We ran optB88-vdW on AlBP2 (R3m) (at 3 GPa) and found that its calculated band gap is 0.69 eV.
When AlSiS3 (P-31m) is calculated with DD-RSH-CAM, the calculated band gap is 3.70 eV.
When YZnGa3 (I4mm) is calculated with rVV10, the calculated band gap is 0.00 eV.
We ran HSE06 on ScLaPt2Al2 (P-3m1) (at 12 GPa) and found that its calculated band gap is 0.00 eV.
When TiNbAs (P4/nmm) is calculated with HSE06, the calculated band gap is 0.00 eV.
We ran HSE06 on Ba4PoTe3 (Pm-3m) and found that its calculated band gap is 2.23 eV.
We ran HSE12s on Nb2Pd (Fmmm) (+1% biaxial strain in the (100) plane, other dimensions held) and found that its calculated band gap is 0.00 eV.
When AuSn (I4/mmm) is calculated with HSE06, the calculated band gap is 0.00 eV. When AuSn (B8_1, P63/mmc) is measured, the band gap is 0 eV (a metal, no gap).
We ran PBEsol on aluminum orthovanadate (F-43m) and found that its calculated band gap is 3.41 eV.
When MgCd3STe3 (P3m1) is calculated with PBE0+SOC, the calculated band gap is 1.98 eV.
When CaAgCuSi2 (I-4m2) (at 1.5 GPa) is calculated with HSE06, the calculated band gap is 0.00 eV.
We ran B3PW91 on Be4IrAl (F-43m) and found that its calculated band gap is 1.57 eV.
When BiSCl (P3m1) (on the lattice of BiSBr) is calculated with RS-DDH+SOC, the calculated band gap is 1.99 eV. In the lab, unstrained BiSCl (SbSI type, Pnma) shows a band gap of 1.89 eV.
When LaYS2 (R-3m) is calculated with HISS, the calculated band gap is 0.00 eV.
We ran sX-LDA on In2Al4P3Sb3 (P3m1) (on the lattice of In2Ga4P3Sb3) and found that its calculated band gap is 0.67 eV.
We ran mBEEF on Ti3TaNb2W3Al3 (Imm2) and found that its calculated band gap is 0.00 eV.
We ran HSE06 on CuAu-ordered InGaSb2 (1 + 1 superlattice) and found that its calculated band gap is 0.32 eV. In experiments on Ga0.5In0.5Sb (alloy, F-43m), the band gap is 0.43 eV.
When NiAs-type titanium monosulphide (-1.6% biaxial strain in the (10-10) plane) is calculated with HSE06, the calculated band gap is 0.00 eV.
When Hg4S3Se (Pmn21) is calculated with optB88-vdW, the calculated band gap is 0.00 eV.
When HfCo3Al2 (P4/mmm) is calculated with mBEEF, the calculated band gap is 0.00 eV.
When stannite CZGeS (I-42m) (-1% biaxial strain in the (001) plane) is calculated with M05-2X, the calculated band gap is 4.52 eV. Measurements on unstrained Cu2ZnGeS4 (stannite, I-42m) find a band gap of 2.25 eV (300 K, direct).
When SmOsGe3 (I4mm) is calculated with HSE06, the calculated band gap is 0.00 eV.
We ran HSEsol on V2MoAl (P42/mmc) and found that its calculated band gap is 0.00 eV.
When Ge2Si (P3m1) (-0.75% biaxial strain in the (0001) plane) is calculated with HSEsol, the calculated band gap is 0.95 eV.
We ran WC on Y3PtAg2 (P4/mmm) and found that its calculated band gap is 0.00 eV.
When Ba3Sc2Cu2O5S2 (I4/mmm) (-0.75% uniaxial strain along [001]) is calculated with GW (G₀W₀@HSE06), the calculated band gap is 3.27 eV. As measured, unstrained Ba3Sc2Cu2O5S2 (I4/mmm) has a band gap of 3.24 eV (powder, diffuse reflectance).
When NaScAg2Cl6 (R3) (+1.5% biaxial strain in the (0001) plane) is calculated with HSE06, the calculated band gap is 4.45 eV.
When In2Ga3BAs6 (Pmm2) is calculated with PBE0+SOC, the calculated band gap is 1.30 eV.
When MoB4 (P63/mmc) is calculated with HISS+SOC, the calculated band gap is 0.00 eV.
We ran DD-r²SCANH on LiZrRuAs (F-43m) and found that its calculated band gap is 1.16 eV.
We ran TM on 1T-hafnium(IV) sulfide (+1.5% biaxial strain in the (0001) plane, other dimensions held) and found that its calculated band gap is 1.21 eV. When unstrained HfS2 (1T, CdI2-type, P-3m1) is measured, the band gap is 1.99 eV (300 K, optical absorption).
When Cu2Ga2Se3S (C2) (at 4 GPa) is calculated with LAK, the calculated band gap is 1.38 eV. When CuGaS0.5Se1.5 (alloy, I-42d) at ambient pressure is measured, the optical gap is 1.67 eV (absorption).